DFT results

| compound | space group | system | method | remark | result | measured |
|---|---|---|---|---|---|---|
| rhombohedral Y2Sc2InN5 | R3m | biaxial ε∥ = -3%, (11-20) plane | AM05 | - | computed smallest direct gap 1.067 eV | - |
| CdNi2Cl6 | - | nanosheet | PBEsol+U | - | VBM depth below vacuum 7.60 eV | - |
| MgCdZnTe3 | P3m1 | +0.5% biaxial strain in the (0001) plane | HSE06@PBE | - | computed energy band gap 1.67 eV | - |
| hexagonal Ti2CS | P6_3/mmc | - | PBEsol | - | mean atomic volume 12.1 Å^3/atom | volume 12.49 Å³/atom (diffraction) |
| Sn2Ge2SSe3 | Pm | at 3 GPa | LDA | - | mean atomic volume 21.8 Å^3/atom | - |
| CrPO5 | P4/n | - | vdW-DF-cx | doubtful | harmonic average of the effective mass of holes over crystal directions 5.774 m0 | - |
| trigonal InGaAl2Sb4 | P3m1 | P3m1-ordered, unlike-pair fraction 20% | PBEsol | - | mean atomic volume 30.4 Å^3/atom | - |
| trigonal CaCdPt5Zn5 | P3m1 | lattice parameters set to CaCdNi5Zn5 values | PBEsol | - | DOS near EF (about ±0.4 eV) 0.376 states/eV per atom | - |
| monoclinic ordered Cd0.625Hg0.375Te | Pm | Pm-ordered, unlike-pair fraction 54% | PET-OMat-S (machine-learned potential) | - | mean atomic volume 36.6 Å^3/atom | - |
| rhombohedral K2TaNbO6 | R3m | - | PBEsol | - | computed energy band gap 2.12 eV | KTa0.5Nb0.5O3 (alloy): band gap 3.6 eV |
| monoclinic ordered Ga0.5Al1.5O3 | Cm | +0.8% uniaxial deformation along [001] | PW91 | - | mean atomic volume 10.1 Å^3/atom | - |
| ordered WS0.5Se1.5 | - | nanosheet, uniaxially strained in-plane by +3%, normal to a shortest lattice vector, remaining dimensions unchanged | HSE06@PBE | doubtful | electron affinity χ 3.44 eV | - |
| Fe3CoB4 | C2221 | - | r2SCAN+rVV10 | doubtful: it includes the strain energy of another functional's geometry | ΔE relative to the Imm2 configuration 13.34 meV/atom | - |
| tetragonal NaEuCd2 | P4/mmm | lattice parameters set to NaEuTl2 values | PBEsol | - | electronic DOS g(EF) 0.860 states/eV per atom; maximum spin magnetic moment on a single atom 6.819 μ_B | - |
| rhombohedral InGaSe3 | R32 | - | PBEsol | - | mean atomic volume 23.4 Å^3/atom | - |
| tetragonal IrPt3Si4 | I4mm | - | MACE-MPA-0 (machine-learned potential) | - | elastic tensor component C44 74.72 GPa; ν_VRH 0.344; polycrystalline longitudinal sound velocity 4.720 km s⁻¹; polycrystalline transverse sound velocity 2.303 km s⁻¹; Debye temperature from elastic wave velocities 317.1 K | - |
| rhombohedral Ni3SnPbS2 | R-3m | biaxial ε∥ = +1%, (0001) plane | PBE | - | mean atomic volume 17.8 Å^3/atom | - |
| PbSnGeSe4 | - | sheet | PBEsol | doubtful | electron work function 5.64 eV | - |
| NiFe | R-3m | - | EAM (force field) | - | total energy with respect to the P4/mmm structure 167.2 meV/atom | - |
| tetragonal Sr2PbTi3O9 | P4/mmm | at 4 GPa | r2SCAN | doubtful | harmonic average of the effective mass of holes over crystal directions 1.402 m0 | - |
| V3InN4 | Pm-3m | - | PBEsol | not the ground state | DOS near EF (about ±0.2 eV) 0.762 states/eV per atom; near-EF spin polarization 55.37 %; maximum spin magnetic moment on a single atom 0.951 μ_B | - |
| cubic RuCoAl2 | Fm-3m | - | LDA | - | DOS near EF (about ±0.2 eV) 0.610 states/eV per atom; average vF 4.270 10⁵ m/s | - |
| BiSb3Se3Te3 | R3m | -0.8% uniaxial strain along [100] | PBE+D3 | doubtful: the gap is so narrow that the bands may be inverted | harmonic average of the effective mass of holes over crystal directions 0.107 m0 | - |
| orthorhombic BaSrZr2O6 | Imm2 | at 16 GPa | r2SCAN | - | electron effective mass m* 0.65 m0 | - |
| Mo2V2S7Se | P3m1 | - | r2SCAN+rVV10 | - | DOS near EF (about ±0.4 eV) 0.140 states/eV per atom; near-EF spin polarization -32.09 %; maximum spin magnetic moment on a single atom 0.977 μ_B | - |
| trigonal tin dioxide (SnO2) | P3_221 | - | LDA | - | mean atomic volume 14.3 Å^3/atom | SnO2 (P42/mnm): volume 11.91 Å³/atom (diffraction) |
| tetragonal yttrium niobate (YNbO4) | P-4m2 | at 12 GPa | r2SCAN | doubtful | electron effective mass m* 0.66 m0 | - |
| tetragonal TiWPtAl | P4mm | - | PBE | - | computed energy band gap 0.00 eV | - |
| hexagonal K5LiSe3 | P-62m | - | PET-OMat-S (machine-learned potential) | without LO-TO splitting | highest Γ-point phonon frequency 370 cm^-1 | - |
| ScAlN2 | R-3m | - | SevenNet-l3i5 (machine-learned potential) | - | formation energy from the elements -1.52 eV atom⁻¹ | - |
| 4H-Ge | P63/mmc | - | PBEsol | - | length of lattice vector a 4.007 Å; c lattice constant 13.13 Å; crystallographic density Dx 5.287 g cm⁻³; mean nearest-neighbour distance 2.452 Å; minimum first-shell coordination distance d_min of Ge 2.448 Å; maximum first-shell Ge–neighbour separation r_max 2.472 Å | a = 3.99, c = 13.107 Å (4-layer polytype, powder X-ray diffraction refinement); Ge (Fd-3m): density 5.323 g/cm³ (at STP) |
| monoclinic Au3CuSn4 | P2/m | biaxial ε∥ = -0.8%, (010) plane | PW91 | - | DOS near EF (about ±0.2 eV) 0.332 states/eV per atom | - |